formula	space group	case	lab value	theory	volume per atom [Å3/atom]
Ni₆CuNb	Cmmm, #65	-2% biaxial strain in the (001) plane	-	PET-OMAD-S (machine-learned potential)	11.0
rock-salt CaO	Fm-3m	-	volume = 13.92 Å³/atom (300 K, diffraction)	r2SCAN+rVV10	13.7